Simulation summary

BiSe2S3F (space group P1, #1) by HSE06+D3(BJ) -> theoretical bandgap 0.66 eV
ordered Sr3As1.5P0.5 (space group Cm, #8) by DFT-PBEsol (remark: doubtful) -> average ε∞ 8.669, directionally averaged long-wavelength refractive index 2.944
Fe2CrCSn (space group P4/mmm, #123) by DFT-PBEsol -> formation energy from the elements -0.04 eV/atom
In2Ga3P3Te3 (space group Pmm2, #25) by DFT-r2SCAN -> DOS near EF (about ±0.4 eV) 0.063 states/eV per atom
hexagonal-diamond Ge, biaxially strained by +2.4% in the (11-20) plane by AM05 -> strain energy per atom 12.43 meV/atom, ⟨σ∥⟩ (tension positive) 3.417 GPa
Ca6PtAg (space group Amm2, #38), +2.25% [010] uniaxial strain by HSE12+SOC -> DOS near EF (about ±0.2 eV) 0.541 states/eV per atom, strain energy per atom 0.973 meV/atom, longitudinal stress in uniaxial tension (+) or compression (−) 0.482 GPa
Ba4Ge3O10 (space group I4/mmm, #139), -1.5% [110] uniaxial strain by DFT-HSE06 -> theoretical bandgap 2.16 eV
InGa2Al2As5 (space group I-4m2, #119), -3% [110] uniaxial strain by MGGAC -> theoretical smallest direct gap 1.850 eV
CsRb2InI6 (space group R3, #146) by PET-MAD-S 1.6+D3(BJ) (machine-learned potential) -> formation energy from the elements -1.49 eV/atom
TiAuIn2 (space group P4/mmm, #123), -3.6% [001] uniaxial strain by PET-OMat-S (machine-learned potential) -> strain energy per atom 5.996 meV/atom, longitudinal stress in uniaxial tension (+) or compression (−) -2.298 GPa
Hf2ZrS3Se3 (space group P3m1, #156) by rVV10 -> formation energy from the elements -1.49 eV/atom
PdSbAs (space group Pmn21), -0.8% biaxial strain in the (001) plane by DFT-PBEsol -> min. optical phonon freq. at Γ (imag. as negative) 78.65 cm-1
CuHg2GaTe3S (space group Cm, #8), biaxially strained by +2.4% in the (001) plane by DFT-PBEsol -> length of lattice vector a 8.694 Å, unit-cell edge length b 8.774 Å, cell length c 7.348 Å, mass density 6.931 g/cm^3, mean nearest-neighbour (NN) spacing 2.489 Å, minimum distance from Te to its nearest neighbors 2.577 Å
Mg2CdZnSe4 (space group P-4m2, #115) by DFT-PBEsol -> harmonic average of the effective mass of holes over crystal directions 0.347 m₀, G_VRH 17.18 GPa, Young's modulus E in the Hill approximation 46.45 GPa, elastic modulus C11 81.39 GPa, elastic modulus C12 29.74 GPa
VO (space group P4/nmm, #129) by DFT-PBEsol -> DOS near EF (about ±0.2 eV) 0.723 states/eV per atom, avg. Fermi velocity vF 3.573 10⁵ m/s
MgPb2Se3 (space group P-3m1, #164), biaxially strained by -1.2% in the (0001) plane by DFT-PBEsol (remark: without LO-TO splitting) -> maximum zone-center phonon frequency (no LO-TO splitting) 232 cm-1
BaMgAu2Sn (space group I-4m2, #119) by OFR2 -> DOS near EF (about ±0.2 eV) 0.527 states/eV per atom
Hf2Pt3Al (space group R-3m, #166) by AM05 -> DOS near EF (about ±0.2 eV) 0.884 states/eV per atom
YCuTe2 (space group P-3m1, #164) by DFT-PBEsol -> G_VRH 26.63 GPa, Young's modulus E in the Hill approximation 70.06 GPa, elastic modulus C11 95.99 GPa, elastic modulus C12 38.10 GPa, elastic modulus C13 46.02 GPa, elastic modulus C33 124.7 GPa
ordered Ru5Si0.5Ge0.5 (space group C2/m, #12) by DFT-r2SCAN -> mass density 11.31 g/cm^3, mean nearest-neighbour (NN) spacing 2.600 Å, length of lattice vector a 7.519 Å, unit-cell edge length b 7.527 Å, cell length c 6.055 Å, ∠(a, c) of the conventional cell 107.8 degrees
Nowotny–Juza LiZnN by GW (G0W0@PBEsol) -> theoretical smallest direct gap 1.482 eV; vs measured: band gap 1.91 eV (at an unstated temperature)
TiAs (space group P6_3/mmc, #194), +3% [11-20] uniaxial strain by DFT-HSE06 -> theoretical bandgap 0.00 eV
IrCu8 (space group I4/mmm, #139), +0.75% [110] uniaxial strain by PET-MAD-S 1.6 (machine-learned potential) (remark: without LO-TO splitting) -> maximum zone-center phonon frequency (no LO-TO splitting) 230 cm-1
Zr4AlC2As (space group P-6m2, #187) by r2SCAN+SOC -> formation energy from the elements -0.96 eV/atom